| Crystal | Symmetry | Case | observed | Method | Remark | Result |
|---|---|---|---|---|---|---|
| MnCo₃Pd | Imm2 | - | - | r2SCAN | - | net magnetic moment μ 1.78 μB/atom |
| Ca₃YNP₂ | Immm | - | - | r2SCAN | - | calculated smallest direct gap 1.186 eV |
| Pd₂AuMg | P4₂/mmc | +1.5% [110] uniaxial strain, lateral dimensions fixed | - | rev-vdW-DF2 | - | DOS within ~0.4 eV of EF 0.310 states/eV per atom |
| C₁₆H₃₀Si₂ | P1̄ | P = 1.5 GPa | - | HSE06+D3(BJ) | without LO-TO splitting | highest-frequency Γ mode without LO–TO splitting 3178 cm⁻¹ |
| Ca₃MgO | Pm3̄m | - | - | MACE-MPA-0 (machine-learned potential) | - | wavenumber of the lowest-lying optical phonon at the Brillouin zone centre (negative if imaginary) 117.1 cm⁻¹ |
| Hg₅SSeTe₃ | R3m | under biaxial strain of -0.8% in the (0001) plane | - | Stillinger-Weber (force field) | - | atomic volume 30.4 A^3/atom |
| Li₂CdSiTe₄ | P1 | - | - | SevenNet-0 (machine-learned potential) | without LO-TO splitting | highest-frequency Γ mode without LO–TO splitting 334 cm⁻¹ |
| Sn₂H₂Cl₄ | P2₁/c | P = 0.5 GPa | - | DD-RSH-CAM | - | calculated smallest direct gap 5.653 eV |
| NaSrSb | P63/mmc | - | - | HSE06 | - | atomic volume 31.8 A^3/atom |
| C₃H₇NO₂Se | P2₁2₁2₁ | at the lattice parameters of C₃H₇NO₂S | - | HSE06+D3(BJ) | doubtful | harmonic mean of the directional hole effective masses 6.144 m0 |
| AuGaBrI₃ | P1 | - | - | PET-OMat-S+D3(BJ) (machine-learned potential) | without LO-TO splitting | highest-frequency Γ mode without LO–TO splitting 256 cm⁻¹ |
| Na₆AsPS₈ | Pm | ε_[001] = +2%, uniaxial | - | HSE06 | - | calculated VBM–CBM gap 3.41 eV |
| YIrAl₆ | P4/mmm | - | - | r2SCAN | - | DOS within ~0.2 eV of EF 0.328 states/eV per atom |
| RhGe₂ | Fm3̄m | - | - | LDA | - | wavenumber of the lowest-lying optical phonon at the Brillouin zone centre (negative if imaginary) 177.9 cm⁻¹ |
| UWB₄ | Cmmm | - | - | PBEsol | - | atomic volume 10.2 A^3/atom |
| NaNbO₃ (sodium niobate) | Pm3̄m | P = 4 GPa | NaNbO3 (Pbcm) at ambient pressure: smallest direct gap = 4.45 eV (295 K, spectroscopic ellipsometry) | r2SCAN | - | calculated smallest direct gap 2.925 eV |